Computed values

trigonal In₅AlP₄Sb₂ in P3m1 | r²SCAN | cell volume per atom: 27.8 Å³/atom
Ti4C2TeSe in P-6m2 | SevenNet-l3i5 (machine-learned potential) | cell volume per atom: 14.6 Å³/atom
rhombohedral Rh₂RuAl₄ in R3m | r²SCAN+rVV10 | cell volume per atom: 14.3 Å³/atom
cubic MgTe in F-43m | BLYP | cell volume per atom: 36.1 Å³/atom [measured: MgTe (P63mc): volume 33.00 Å³/atom (diffraction)]
tetragonal Au₂ZnSiS₄ in I-4 | r²SCAN | cell volume per atom: 20.5 Å³/atom
orthorhombic Co₇Pt in Fmm2 | PET-OMat-S (machine-learned potential) | cell volume per atom: 11.5 Å³/atom
MgC2 in P42/mnm, +0.8% biaxial strain in the (001) plane | PET-OMAD-S (machine-learned potential) | cell volume per atom: 12.8 Å³/atom
HfFe2Al in Fm-3m, +1% uniaxial strain along [110] | PBEsol | cell volume per atom: 13.2 Å³/atom
VNi5Cu2 in I4/mmm | r²SCAN | cell volume per atom: 10.9 Å³/atom
rhombohedral Pb₂CdSnTe₄ in R-3m | r²SCAN | cell volume per atom: 32.4 Å³/atom
tetragonal Hg₄P₂BrCl in I-4 | MACE-MPA-0 (machine-learned potential) | cell volume per atom: 30.8 Å³/atom
C4H12Br4FeP in F-43m, -1% biaxial strain in the (001) plane | SevenNet-l3i5+D3(BJ) (machine-learned potential) | cell volume per atom: 14.4 Å³/atom
C6H5BrN2 in P-1, at 2 GPa | rVV10 | cell volume per atom: 10.6 Å³/atom
tetragonal HfAl₈ in I4/mmm | PBEsol | cell volume per atom: 16.7 Å³/atom
AgSnSb in P3m1, +1% biaxial strain in the (0001) plane | PET-OMAD-S (machine-learned potential) | cell volume per atom: 24.3 Å³/atom
orthorhombic LaYNi₂Ge₄ in Amm2 | r²SCAN | cell volume per atom: 18.4 Å³/atom
SnTe in I41md | PBEsol | cell volume per atom: 31.1 Å³/atom [measured: SnTe (Fm-3m): volume 31.45 Å³/atom (diffraction)]
monoclinic Ca₂N₂S in C2/c, at 2 GPa | LDA | cell volume per atom: 15.6 Å³/atom
trigonal Na₂IrF₆ in P-31m, at 10 GPa | rev-vdW-DF2 | cell volume per atom: 11.6 Å³/atom
tetragonal Au₅Li₄ in I4/mmm | GAM | cell volume per atom: 18.3 Å³/atom
monoclinic C₆Cl₂N₂S₄ in P2₁/c, at 4 GPa | rVV10 | cell volume per atom: 14.3 Å³/atom [measured: C6Cl2N2S4 (P21/c) at ambient pressure: volume 16.90 Å³/atom (293 K, diffraction)]
ilmenite-type ZnGeO₃, -1.5% biaxial strain in the (11-20) plane | rigid-ion Morse (force field) | cell volume per atom: 9.5 Å³/atom
CaSrTi2O6 in I-42m, at 4 GPa | rigid-ion Morse (force field) | cell volume per atom: 11.4 Å³/atom
xenotime-type LuPO₄ | N12 | cell volume per atom: 11.3 Å³/atom [measured: volume 11.45 Å³/atom (diffraction)]